With PBE, we obtain for NbCo2 (P6422, No. 181) (at 4.5 GPa) a V/N of 12.7 Å³/atom. In the lab, NbCo2 (Fd-3m) at ambient pressure shows a volume of 12.95 Å³/atom (diffraction).
With PBEsol, we obtain for Na3TaNb2O9 (Amm2, No. 38) a V/N of 12.3 Å³/atom.
With PBEsol, we obtain for InGaAlP3 (P3m1, No. 156) (remark: doubtful) a static ε_r of 12.5.
With PBE, we obtain for norsethite BaMgC2O6 (R-3c, No. 167) (at 12 GPa) a V/N of 11.0 Å³/atom. In experiments on BaMgC2O6 (R32) at ambient pressure, the volume is 12.19 Å³/atom (diffraction).